Simulation summary

crystal; symmetry; system; experiment; theory; remark; result
Ba2Au3Ga; Pmm2; -; -; HSE12; -; density of states within about 0.2 eV of the Fermi level 0.446 states/eV per atom
AlV3; P4/mmm; -; -; r2SCAN-L; -; "density of states within about 0.2 eV of the Fermi level 0.774 states/eV per atom; mean Fermi velocity 2.645 10⁵ m/s"
Ga2PSb; P3m1; -0.5% [1-100] uniaxial strain; -; r2SCAN+SOC; -; density of states within about 0.2 eV of the Fermi level 0.022 states/eV per atom
Ti3Zr3Ge2As; P-62m; (0001)-plane biaxial strain: +2%; -; r2SCAN+D3(BJ); -; "density of states within about 0.2 eV of the Fermi level 0.360 states/eV per atom; mean in-plane stress, positive in tension 4.553 GPa"
Cu2InGa; P4/mmm; on the lattice of Ir2InGa; -; HSE12s; -; "density of states within about 0.2 eV of the Fermi level 0.248 states/eV per atom; mean Fermi velocity 11.91 10⁵ m/s"
PtIrGeSi; Pmn21; -; -; DFT-r2SCAN; -; density of states within about 0.2 eV of the Fermi level 0.130 states/eV per atom
Nb2TiSi2C5; R3m; -; -; DFT (LDA); -; density of states within about 0.2 eV of the Fermi level 0.414 states/eV per atom
AuLi2Si; F-43m; -; -; r2SCAN+SOC; -; "density of states within about 0.2 eV of the Fermi level 0.242 states/eV per atom; mean Fermi velocity 9.672 10⁵ m/s"
MnFe2Ni; I4/mmm; -; -; PBEsol+SOC; doubtful; "density of states within about 0.2 eV of the Fermi level 0.964 states/eV per atom; largest spin moment on one atom 2.283 μB; largest orbital moment on one atom, in size 0.048 μB"
Y2TeSe; R3m; +1.5% axial strain along [11-20] at fixed cross-section; -; DFT (LDA); -; density of states within about 0.2 eV of the Fermi level 0.208 states/eV per atom
Ag2ScSi2; I4/mmm; -; -; DFT-HSE06; -; "density of states within about 0.2 eV of the Fermi level 0.200 states/eV per atom; shear modulus (Hill average) 43.38 GPa; Young's modulus (Hill average) 114.7 GPa; elastic constant C11 142.1 GPa; elastic constant C12 91.12 GPa; elastic constant C13 79.61 GPa"
NbHf2Se2Te4; P3m1; +0.5% [11-20] uniaxial strain; -; r2SCAN+D3(BJ); -; "density of states within about 0.2 eV of the Fermi level 0.372 states/eV per atom; energy relative to the unstrained cell 0.162 meV/atom; uniaxial stress, positive in tension 0.397 GPa"
Sc3C2; P-3m1; -; -; DFT-r2SCAN; -; density of states within about 0.2 eV of the Fermi level 0.330 states/eV per atom
CuCa2SrBa; P4/mmm; -; -; r2SCAN+SOC; -; density of states within about 0.2 eV of the Fermi level 0.961 states/eV per atom
Zn2Cu3Mo; P4/mmm; -; -; DFT-r2SCAN; -; "density of states within about 0.2 eV of the Fermi level 0.427 states/eV per atom; Drude plasma energy (mean over directions) 6.997 eV; Drude plasma energy (in the basal plane) 7.676 eV; Drude plasma energy (along c) 5.387 eV; resistivity times mean free path, ρλ (mean over directions) 8.029 10⁻¹⁶ Ω m²; resistivity times mean free path, ρλ (in the basal plane) 6.829 10⁻¹⁶ Ω m²"
CaSrBr2; R-3m; -3% [1-100] uniaxial strain; -; DFT-PBEsol; -; "density of states within about 0.2 eV of the Fermi level 0.606 states/eV per atom; mean Fermi velocity 3.383 10⁵ m/s; energy relative to the unstrained cell 1.941 meV/atom; uniaxial stress, positive in tension -0.539 GPa"
body-centered cubic Mo; -; +0.5% [110] uniaxial strain; "Mo (Im-3m): product of resistivity and mean free path = 6.2 10⁻¹⁶ Ω m² (film, 295 K, by Fuchs' model, Fuchs-Sondheimer fit of resistivity against thickness); unstrained Mo (Im-3m): plasma energy = 7.2 eV (295 K, Drude fit)"; DFT (LDA); -; "density of states within about 0.2 eV of the Fermi level 0.627 states/eV per atom; mean Fermi velocity 8.128 10⁵ m/s; Drude plasma energy (mean over directions) 9.024 eV; resistivity times mean free path, ρλ (mean over directions) 5.732 10⁻¹⁶ Ω m²; energy relative to the unstrained cell 0.347 meV/atom; uniaxial stress, positive in tension 1.591 GPa"
SnLu3C; Pm-3m; -; -; DFT (LDA); -; density of states within about 0.2 eV of the Fermi level 0.406 states/eV per atom
W3Nb; Immm; -; -; DFT-r2SCAN; -; "density of states within about 0.2 eV of the Fermi level 0.374 states/eV per atom; mean Fermi velocity 8.008 10⁵ m/s"
Ga4Ti2Ca; I4/mmm; -; -; SCAN; doubtful: the average over energy may be far from the value at the Fermi level itself, and can even change the other way; density of states within about 0.2 eV of the Fermi level 0.789 states/eV per atom
PbTa2; I4/mmm; (110)-plane biaxial strain: -2.4%; -; MS2; -; "density of states within about 0.2 eV of the Fermi level 0.396 states/eV per atom; mean Fermi velocity 5.301 10⁵ m/s; energy relative to the unstrained cell 24.86 meV/atom; mean in-plane stress, positive in tension -9.010 GPa"
Sc2OS; R-3m; -; -; DFT-HSE06; -; density of states within about 0.2 eV of the Fermi level 0.103 states/eV per atom
AlBNP; Pmm2; -; -; MS-B86bl; -; "density of states within about 0.2 eV of the Fermi level 0.151 states/eV per atom; mean Fermi velocity 8.918 10⁵ m/s"
ZnAg2MgBa; Imm2; -; -; DFT-r2SCAN; -; density of states within about 0.2 eV of the Fermi level 0.438 states/eV per atom